Q: What does GFN1-xTB (tight binding) give for Mo2W2S7Te in No. 156 (+0.75% biaxial strain in the (0001) plane)?
A: The V/N is 18 Å³/atom.

Q: What does r2SCAN give for Si7C in No. 215 (-1.5% biaxial strain in the (001) plane)?
A: The V/N is 17 Å³/atom.

Task: estimate the SCC-DFTB (tight binding) result for carbon in No. 227.
Answer: V/N 6 Å³/atom
Measurements on it find a volume of 5.67 Å³/atom (313 K, diffraction).

Q: What does PBEsol give for LuYOsAu intermetallic in No. 216?
A: The V/N is 20 Å³/atom.